With r²SCAN, we obtain for Pt2SnGeO2 [#7] (2/2 SL) an orientationally averaged effective hole mass (harmonic average) of 1.593 m_0.
With GGA-PBEsol, we obtain for EuHCl [P4/nmm] a calculated density of 6.018 g/cc, an average distance from each atom to its closest neighbor of 2.574 Å, a unit-cell edge length a of 3.913 Å, a cell length c of 6.792 Å and a mean nearest-neighbour (NN) distance of hydrogen for a coordination number of 4 of 2.389 Å. In the lab, it shows a = 4.07 Å (powder, Guinier X-ray diffraction).
Calculations on a sheet of nickel gallium telluride (Ni3GaTe2) (bilayer, 180° twist, Te on top of Ga) with r2SCAN+D3(BJ) yield a WF of 4.38 eV.
With HISS, we obtain for TaNbPt2Se6Te2 [P3m1] (1 + 1 superlattice) a calculated energy band gap of 0.00 eV.